Calculated properties

Q: What does r²SCAN+rVV10 give for InSnCl3 in R-3, No. 148?
A: The volume is 30 Å³ per atom.

Q: What does r²SCAN+rVV10 give for Cs4Hf3Se14 in C2/c, No. 15?
A: The volume is 32 Å³ per atom.
Measurements on Cs4Hf3Se14 (C2/c) find a volume of 31.74 Å³/atom (153 K, diffraction).